Q: What does r2SCAN meta-GGA give for AlGa3N3P (Pm, No. 6) (-1.6% uniaxial strain along [100]) (remark: without LO-TO splitting)?
A: The highest-frequency Γ mode without LO–TO splitting is 659 cm^-1.

Task: estimate the DFT (PBEsol) result for P3SiZr2 (P-4m2, No. 115) (remark: without LO-TO splitting).
Answer: highest-frequency Γ mode without LO–TO splitting 330 cm^-1

Q: What does r2SCAN meta-GGA give for HfO4Sr2 (Pbam, No. 55) (+1.5% biaxial strain in the (001) plane) (remark: without LO-TO splitting)?
A: The highest-frequency Γ mode without LO–TO splitting is 628 cm^-1.

Task: estimate the DFT (PBEsol) result for BBaO3 (P1, No. 1) (remark: without LO-TO splitting).
Answer: highest-frequency Γ mode without LO–TO splitting 1402 cm^-1

Q: What does DFT (PBEsol) give for Al4IrLa2Pd (Amm2, No. 38) (remark: without LO-TO splitting)?
A: The highest-frequency Γ mode without LO–TO splitting is 337 cm^-1.

Task: estimate the DFT (PBEsol) result for AsCdPSi (I2_12_12_1, No. 24) (remark: without LO-TO splitting).
Answer: highest-frequency Γ mode without LO–TO splitting 459 cm^-1

Task: estimate the r2SCAN meta-GGA result for MgSnP2O8 (C2/m) (-1.5% biaxial strain in the (100) plane, other dimensions held) (remark: without LO-TO splitting).
Answer: highest-frequency Γ mode without LO–TO splitting 1261 cm^-1

Task: estimate the r2SCAN meta-GGA result for Li2InYSe4 (P2/m) (remark: without LO-TO splitting).
Answer: highest-frequency Γ mode without LO–TO splitting 274 cm^-1

Task: estimate the PET-OMat-S (machine-learned potential) result for WC-type MoN (P-6m2) (remark: without LO-TO splitting).
Answer: highest-frequency Γ mode without LO–TO splitting 426 cm^-1

Q: What does r2SCAN meta-GGA give for Zn4SSe3 (Cm) (-1% biaxial strain in the (001) plane) (remark: without LO-TO splitting)?
A: The highest-frequency Γ mode without LO–TO splitting is 307 cm^-1.

Q: What does HSE06 hybrid DFT give for CaCd4Zn2 (I4/mmm, No. 139) (remark: without LO-TO splitting)?
A: The highest-frequency Γ mode without LO–TO splitting is 168 cm^-1.

Q: What does PET-MAD-S 1.6 (machine-learned potential) give for Cu2CdGeSSe3 (Cm) (at 3 GPa) (remark: without LO-TO splitting)?
A: The highest-frequency Γ mode without LO–TO splitting is 348 cm^-1.

Task: estimate the r2SCAN meta-GGA result for ordered BeSe0.4Te0.6 (I-4m2, No. 119) (remark: without LO-TO splitting).
Answer: highest-frequency Γ mode without LO–TO splitting 561 cm^-1

Task: estimate the DFT (PBEsol) result for NiPt (R-3m, No. 166) (on the lattice of RuPt) (remark: without LO-TO splitting).
Answer: highest-frequency Γ mode without LO–TO splitting 215 cm^-1

Task: estimate the rVV10 result for 3R-NbS2 (+0.75% shear strain between [11-20] and [1-100]) (remark: without LO-TO splitting).
Answer: highest-frequency Γ mode without LO–TO splitting 370 cm^-1
In experiments on unstrained NbS2 (3-layer polytype, R3m), the highest zone-centre phonon is 450 cm⁻¹ (Raman spectroscopy).

Q: What does DFT (PBEsol) give for CF2N2Sr2 (P-3m1, No. 164) (remark: without LO-TO splitting)?
A: The highest-frequency Γ mode without LO–TO splitting is 2100 cm^-1.